Computed values

crystal & symmetry & theory & computed energy gap [eV] & measured \\
\hline
Cs$_2$NaInBr$_6$ & Fm$\bar{3}$m & an optimally tuned hybrid with spin-orbit coupling & 4.6 & - \\
TlAuS & Imma & HSE06 hybrid DFT & 0.0 & - \\
SrCdGeS$_4$ & Ama2 & HSE06 hybrid DFT & 3.4 & band gap = 2.6 eV (orthorhombic) \\
NaCa2IO6 & P21/c & r2SCAN meta-GGA & 3.7 & - \\
USc2Ti2Pt5 & Cmcm & r2SCAN meta-GGA & 0.0 & - \\
Rb$_2$Ag$_2$GeS$_4$ & Fddd & HSE06 hybrid DFT & 2.9 & - \\
BaZn$_2$As$_2$ & P4/mmm & r2SCAN+rVV10 & 0.0 & BaZn2As2 (tetragonal ThCr2Si2-type (beta), I4/mmm): band gap = 0.23 eV (ceramic, four-probe dc conductivity) \\
NbSCl3 & C2/c & HSE06 hybrid DFT & 2.0 & - \\
CsKSn2 & P42/n & HSE06 hybrid DFT & 1.1 & - \\
MgSiAsP & I2$_1$2$_1$2$_1$ & HSE06 hybrid DFT & 1.9 & - \\
InAl$_2$P$_3$ & Cmc2$_1$ & HSEsol & 2.5 & - \\
Sr3Lu4O9 & C2/m & HSE06 hybrid DFT & 4.8 & - \\
VBO$_4$ & I4$_1$/amd & HSE06 hybrid DFT & 2.4 & - \\
NaNi$_2$BeAs & P4/nmm & HSE06 hybrid DFT & 0.0 & - \\
Li4CrN3 & Ibca & HSE06 hybrid DFT & 1.0 & - \\
ordered WTe$_{1.5}$Se$_{0.5}$ & Pmn2$_1$ & HSE06 hybrid DFT & 0.0 & - \\
LaCO & C2/m & HSE06 hybrid DFT & 4.4 & - \\
MgHgCoWO$_6$ & P1 & r2SCAN+U & 1.6 & - \\
MnIrGa & P6$_3$/mmc & r2SCAN meta-GGA & 0.0 & - \\
AgBiS$_2$ & P$\bar{3}$m1 & HSE06 hybrid DFT & 1.3 & AgBiS2 (cubic distorted rocksalt, Fm-3m): optical gap = 0.9 eV (bulk) \\
Cs$_2$RbIrCl$_6$ & Fm$\bar{3}$m & r2SCAN+rVV10 & 2.5 & - \\
ZnAl2S4 & Fd-3m & DFT (PBE) & 2.5 & band gap = 3.5 eV (single crystal, 300 K, optical absorption edge) \\
NHS$_2$F$_6$ & P1 & rev-vdW-DF2 & 4.5 & - \\
Np3Ir2Ga9 & I4/mmm & r2SCAN meta-GGA & 0.0 & - \\